Simulation summary

At the r2SCAN+rVV10 level, cubic Y₃CBi in Pm-3m, No. 221 shows an average volume per atom of 23.5 Å³ per atom.
At the r²SCAN level, Heusler ScCu2Ga in Fm-3m shows an average volume per atom of 14.4 Å³ per atom. As measured, it has a volume of 14.59 Å³/atom (diffraction).
At the r²SCAN level, UCo2Ga in P63/mmc shows an average volume per atom of 15.4 Å³ per atom.
According to r²SCAN, YAgCr2O8 in I-4 has an average volume per atom of 12.0 Å³ per atom.
According to r²SCAN, trigonal Zn₄CdO₅ in P3m1, No. 156 has an average volume per atom of 12.6 Å³ per atom.
At the r²SCAN level, pyrochlore Pt₂Y₂O₇ shows an average volume per atom of 12.0 Å³ per atom.
According to HSE06+D3, AgInTe2 in I-42d has an average volume per atom of 32.3 Å³ per atom. Experiment gives AgInTe2 (I-42d) a volume of 33.02 Å³/atom (diffraction).
According to r²SCAN, monoclinic ZnCa₃O₄ in Cm, No. 8 has an average volume per atom of 15.3 Å³ per atom.
At the r2SCAN+rVV10 level, tetragonal SnGaAgS₄ in I-4, No. 82 shows an average volume per atom of 23.6 Å³ per atom.
According to r²SCAN, monoclinic ScCu₂YTe₄ in P2/m, No. 10 has an average volume per atom of 27.3 Å³ per atom.
According to HSE06, rhombohedral Mg₃TeO₆ in R-3, No. 148 has an average volume per atom of 11.0 Å³ per atom.
According to r²SCAN, monoclinic SnSrGeO₅ in C2/c, No. 15 has an average volume per atom of 13.5 Å³ per atom.
According to r2SCAN+U, triclinic Sr₂CoSe₃O₉ in P-1, No. 2 has an average volume per atom of 15.2 Å³ per atom.
According to r2SCAN+rVV10, tetragonal In₂MgGe₂ in P4/mbm, No. 127 has an average volume per atom of 22.2 Å³ per atom.
According to r²SCAN, cubic CdMg₃O₄ in Pm-3m, No. 221 has an average volume per atom of 10.6 Å³ per atom.
According to r2SCAN+rVV10, zircon-type VScO₄ has an average volume per atom of 11.6 Å³ per atom. In experiments on it, the volume is 11.79 Å³/atom (296 K, diffraction).